Within WC, MgPb3Se4 (P-43m) is found to have an effective mass of electrons of 0.54 m_e. MgZn3S3Te (R3m) was studied in r²SCAN, where its hole effective mass (harmonic mean over directions) equals 0.418 m_e. Within LDA, AgInTe2 (P3m1) is found to have a DOS near E_F (about ±0.2 eV) of 0.180 states/eV per atom and a Fermi velocity averaged over the Fermi surface of 2.856 10⁵ m/s. Y2ZrCu6 (P6/mmm) was studied in PET-OMat-S (machine-learned potential), where its atomic volume equals 17 Å^3/atom. wurtzite gallium monophosphide ([1-100]–[0001] shear strain: +4.5%) was studied in PET-OMAD-S (machine-learned potential), where its strain energy E_s equals 4.904 meV/atom and its σ_shear equals 1.717 GPa. InAl5N6 (P3m1) (-3% biaxial strain parallel to (0001), zero out-of-plane strain) was studied in r²SCAN, where its effective mass of electrons equals 0.52 m_e. Within GGA-PBEsol, Ti4CoPd (P4/mmm) is found to have an E_form of -0.4 eV/atom. MnSnCl6 (P312) was studied in r²SCAN (remark: not the ground state), where its atomic volume equals 24 Å^3/atom. Within SevenNet-0 (machine-learned potential), ordered In0.5Sc0.5N (P-3m1) (ordering with P-3m1 symmetry, 25% of pairs unlike) is found to have an atomic volume of 14 Å^3/atom. Within HSE, TiCoPtCu (Pmmm) (at p = 6 GPa) is found to have a calculated VBM–CBM gap of 0.0 eV. Zr4C2SbS (P-6m2) was studied in GGA-PBEsol, where its calculated VBM–CBM gap equals 0.0 eV. Within HSE, magnesium aluminium oxide spinel (Fd-3m) ([111] axis strained uniaxially by +1.5%) is found to have a calculated smallest direct gap of 7.065 eV, a median ħω of optical transitions of 15.00 eV, a strain energy E_s of 2.327 meV/atom and a uniaxial stress (tension positive) of 5.532 GPa. La2WO6 (Pmn21) (-2.25% biaxial strain in the (001) plane, other dimensions held) was studied in GGA-PBEsol (remark: doubtful), where its hole effective mass (harmonic mean over directions) equals 2.214 m_e. BT2 (BaTi2O5) (Pnma) (biaxially strained by +0.75% in the (100) plane) was studied in B3PW91, where its calculated VBM–CBM gap equals 4.7 eV. Experimentally, unstrained BaTi2O5 (C2) has a band gap of 3.4 eV (single crystal, optical absorption edge). CsMg3ZnPAs2 (Pmm2) was studied in r²SCAN, where its absorption edge at α = 10 μm⁻¹ equals 2.658 eV, its R at 589 nm equals 27.03 %, its refractive index n (λ = 589 nm) equals 3.160, its extinction coefficient κ (λ = 589 nm) equals 0.127, its refractive index n (λ = 193 nm) equals 1.177 and its extinction coefficient κ (λ = 193 nm) equals 2.112. Within r2SCAN+D3(BJ), TiMo2S8 (P-3m1) (remark: doubtful: the result may have an error that comes from the set-up or the analysis) is found to have an effective mass of electrons of 1.27 m_e. C14H12F4Br2N2 (P21/c) was studied in r2SCAN-L, where its calculated VBM–CBM gap equals 3.6 eV. Sc2NbAs3 (I4/mmm) was studied in LDA (remark: doubtful: it includes the strain energy of another functional's geometry), where its E_form equals -1.1 eV/atom. Within LDA, WNi7 (Fm-3m) (+2.4% uniaxial strain along [111], other dimensions held) (remark: doubtful) is found to have a largest on-site spin moment of 0.000 Bohr magnetons. C2H6O6 (P21/c) was studied in MS1 (remark: doubtful: it includes the strain energy of another functional's geometry), where its E_form equals -1.0 eV/atom. Experiment gives it a formation enthalpy of -1426 kJ/mol (298 K, combustion calorimetry). Within HISS, C13H10N4O5 (C2) (at p = 0.5 GPa) (remark: doubtful) is found to have a hole effective mass (harmonic mean over directions) of 3.042 m_e. Within TM, orthorhombic antimony(III) sulfide is found to have an effective mass of electrons of 0.40 m_e. Within MACE-MPA-0 (machine-learned potential), Pb3CdSe4 (P4/mmm) (biaxially strained by -2% in the (100) plane) is found to have an atomic volume of 28 Å^3/atom. Ga3AlSe3S (P3m1) (at 1.5 GPa) was studied in r2SCAN+D3(BJ), where its atomic volume equals 23 Å^3/atom. Sc4FeZn3 (P4/mmm) was studied in PBEsol+SOC, where its calculated VBM–CBM gap equals 0.0 eV. Within GGA-PBEsol, Ca2NiN2 (I4/mmm) (+2.4% shear strain between [001] and [110]) (remark: doubtful: it relaxed to a cell whose proportions differ from the given one's by over 8%) is found to have a largest on-site spin moment of 0.912 Bohr magnetons, a strain energy E_s of 0.982 meV/atom and a σ_shear of 0.886 GPa. alpha-plumbous oxide (P4/nmm) ([100]–[001] shear strain: +4.5%) was studied in HISS, where its effective mass of electrons equals 0.34 m_e. FeGaAl (I4mm) was studied in PBE0, where its calculated VBM–CBM gap equals 1.8 eV. Within r²SCAN, MgZr2Mo (P4/mmm) is found to have a DOS near E_F (about ±0.2 eV) of 0.896 states/eV per atom and a Fermi velocity averaged over the Fermi surface of 3.354 10⁵ m/s. Within HLE16, NiAs-type BaO (P63/mmc) (-2% biaxial strain in the (10-10) plane) is found to have an effective mass of electrons of 0.69 m_e. In the lab, unstrained BaO (phase not stated) shows an electron mass of 0.59 m_e (600 K, Hall mobility). Zn2V2Se3S3 (Pm) was studied in r²SCAN, where its DOS near E_F (about ±0.2 eV) equals 0.426 states/eV per atom, its spin polarization near E_F equals 78.53 % and its largest on-site spin moment equals 1.554 Bohr magnetons. Within LDA, pyrite-type lithium superoxide is found to have an atomic volume of 9 Å^3/atom. In the lab, LiO2 (Fm-3m) shows a volume of 8.59 Å³/atom (diffraction).